First-principles data

At the DFT-LDA level, a two-dimensional structure of MgZnBr4 in No. 12 (2 monolayers) shows an ionization potential of 7.40 eV.

Experimentally, GeS (orthorhombic layered, Pnma) has an ionisation energy of 5.74 eV (XPS). At the rev-vdW-DF2 level, a sheet of orthorhombic GeS in Pnma (2 layers) shows an ionization potential of 5.09 eV.

At the SCAN level, a neutral rubidium-site vacancy (VRb) (4-fold site) in Rb4STe in No. 166 (24 atoms per supercell) shows a net spin moment of the cell of 1 μB and a largest spin moment on one atom of 0.154 μB.

According to DFT-LDA, the (11-20) facet of rhombohedral Sb in No. 166 (film 13.1 angstroms in thickness) (remark: doubtful: it includes the strain energy of another functional's geometry) has a surface energy of 0.58 J/m².

At the rev-vdW-DF2 level, W2MoGe3Si3 in No. 8 (remark: doubtful: it includes the strain energy of another functional's geometry) shows an energy of formation of -0.17 eV per atom.

According to DFT-LDA, the (11-20) facet of CdZn4Se5 in No. 160 (film 4.0 angstroms in thickness) (remark: doubtful: it includes the strain energy of another functional's geometry) has a surface energy of 0.41 J/m².

At the HSE level, AlB3P4 in No. 215 shows a calculated band gap of 1.70 eV.

According to MACE-MPA-0 (machine-learned potential), Sc2Cd2InGaC4 in I-42m (remark: doubtful: the cell and its end members may not have kept one structure) has an energy of mixing from ScCdInC2 and ScCdGaC2 in the P-4m2 structure of -3.545 meV/atom.

At the r²SCAN level, the (11-20) surface of InGaAsSb in R3m (6.5 Å film) shows a surface energy of 0.44 J/m².

At the r²SCAN level, the (11-20) facet of CoAuIn4 in No. 166 (film 9.1 angstroms in thickness) (remark: doubtful: it includes the strain energy of another functional's geometry) shows a surface energy of 0.89 J/m².

At the PET-OMat-S+D3(BJ) (machine-learned potential) level, the (010) facet of orthorhombic V2O5 in No. 59 (film 11.5 angstroms in thickness) shows a surface energy of 0.85 J/m².

At the GGA-PBEsol level, the (010) facet of InAlGa2P4 in No. 8 (film 9.9 angstroms in thickness) shows an electron affinity of 4.01 eV.

At the r²SCAN level, the (110) surface of W6C5 in C2/m (13.1 Å film) shows a work function of 4.22 eV.

According to PBEsol+D3, a neutral cadmium-site vacancy (VCd) (next to 3 S and 1 Se) in Cd2SSe in No. 156 (36 atoms per supercell) has a calculated widest gap near the Fermi level of 0.879 eV and a calculated gap between filled and empty levels of 0.000 eV.

At the revPBE+D3(BJ) level, strontium incorporated on the rubidium sublattice (SrRb) (site 1 of 2) in Rb2SBr3I3 in No. 160 (doped with 25% strontium) (remark: doubtful) shows a net spin moment of the cell of 0.097 μB and a largest spin moment on one atom of 0.040 μB.

At the PET-MAD-S 1.6 (machine-learned potential) level, the (11-20) facet of Al5P3Sb2 in No. 160 (film 4.1 angstroms in thickness) shows a surface energy of 0.57 J/m².

In experiments on MgSiAs2 (I-42d), the band gap is 1.83 eV. At the HSE06@PBE level, chalcopyrite MgSiAs2 in I-42d shows a calculated band gap of 1.75 eV.

According to revPBE+D3(BJ), the (100) facet of argutite (GeO2) (film 11.1 angstroms in thickness) has an ionization potential of 8.26 eV.

According to PET-OMat-S+D3(BJ) (machine-learned potential), a neutral In interstitial in In2Al3Sb5 in Cm (30-atom cell, from the pure elements) has a defect formation energy of 1.80 eV.

According to GGA-PBE, antimony incorporated on the tin sublattice (SbSn) in PbSnSe2 in No. 166 (1 out of 7) has a lattice constant a of 4.342 Å, a lattice constant c of 21.39 Å, a mean distance from the doped site to its 6 nearest neighbours of 2.939 Å and a change in volume per atom of 0.746 %.

When TaN (ε, hexagonal, P-62m) is measured, the band gap is 0 eV (a metal, no gap). At the rVV10 level, θ-TaN in P-6m2 shows a calculated band gap of 0.00 eV.

At the GGA-PBE level, titanium incorporated on the indium sublattice (TiIn) in InSb in No. 36 (doped with 25% titanium and biaxially strained by +3.6% in the (11-20) plane) shows a net spin moment of the cell of 1.006 μB and a largest spin moment on one atom of 0.847 μB.

According to PET-MAD-S 1.6+D3(BJ) (machine-learned potential), HfZrPt2Se8 in No. 12 has an energy of formation of -0.91 eV per atom.

At the PET-OMAD-S (machine-learned potential) level, Ge2SiN4 in Pm shows an energy of formation of -0.54 eV per atom.